DFT results

DFT (PBE) run on CsAuSe (#63) finished: lattice constant a = 7.352 Å, lattice constant b = 8.794 Å, lattice constant c = 7.349 Å; vs observed: a = 7.165, b = 8.625, c = 6.862 Å (diffraction, on the paper's own axes)
PBE+D3(BJ) run on Hf3ZrSe5Te3 (Pm) finished: lattice constant a = 6.543 Å, lattice constant b = 3.780 Å, lattice constant c = 12.64 Å
r2SCAN meta-GGA run on ordered Hf0.5Ti0.5C (#166) finished: lattice constant a = 3.182 Å, lattice constant c = 15.52 Å
DFT (PBEsol) run on CdB2HfO6 (#148), substitutional Bi on the Cd site, 1 in 4 finished: lattice constant a = 4.945 Å, lattice constant c = 15.88 Å, mean distance from the doped site to its 6 nearest neighbours = 2.408 Å, change in volume per atom = 3.926 %
DFT (PBE) run on MnFeV2O7 (#5) finished: lattice constant a = 6.395 Å, lattice constant b = 8.690 Å, lattice constant c = 5.040 Å
DFT (PBE) run on Li2PtSb (#216), substitutional Si on the Sb site, 1 in 8 finished: lattice constant a = 6.309 Å, mean distance from the doped site to its 8 nearest neighbours = 2.533 Å, change in volume per atom = -2.135 %
DFT (PBEsol) run on PtNi2 (#164), substitutional Al on the Ni site, 25% Al finished: lattice constant a = 2.695 Å, lattice constant c = 6.072 Å, mean distance from the doped site to its 12 nearest neighbours = 2.598 Å, change in volume per atom = 3.616 %
DFT (PBEsol) run on ordered Cd0.5Zn0.5Se (#115), substitutional Al on the Zn site, 1 in 8 finished: lattice constant a = 4.144 Å, lattice constant c = 5.960 Å, mean distance from the doped site to its 4 nearest neighbours = 2.439 Å, change in volume per atom = 1.406 %
r2SCAN meta-GGA run on marcasite iron ditelluride, substitutional As on the Te site, 1 in 16 finished: lattice constant a = 5.248 Å, lattice constant b = 6.215 Å, lattice constant c = 3.823 Å, mean distance from the doped site to its 3 nearest neighbours = 2.476 Å, change in volume per atom = -1.911 %
DFT (PBE) run on B2 RhAl (Pm-3m) finished: lattice constant a = 3.002 Å; vs observed: a = 2.98 Å (CsCl type)
rev-vdW-DF2 run on W3MoTe8 (Pmm2) finished: lattice constant a = 3.536 Å, lattice constant b = 14.10 Å, lattice constant c = 6.125 Å
r2SCAN meta-GGA run on CaCd2C3N6 (#12), substitutional O on the N site (site 1 of 2), 5.56% O finished: lattice constant a = 6.240 Å, lattice constant b = 10.90 Å, lattice constant c = 5.369 Å, mean distance from the doped site to its nearest neighbour = 1.217 Å, change in volume per atom = 1.931 %